Mo2TiHfSi4 (#25), at 6 GPa / PET-OMat-S (machine-learned potential) / volume 15.0 Å³/atom
Mn6NiBi2 (P-62m) / PBEsol (remark: not the ground state) / lowest optical phonon at the zone centre (negative if imaginary) 63.18 cm⁻¹
MoNbB2 (#38) / HSE06 (remark: doubtful: it includes the strain energy of another functional's geometry) / formation energy -0.75 eV/atom
Cu2SrO2 (#141) / r2SCAN / computed smallest direct gap 2.137 eV [experiment: optical gap 3.34 eV (at an unstated temperature, by spectroscopic ellipsometry, on a polycrystal)]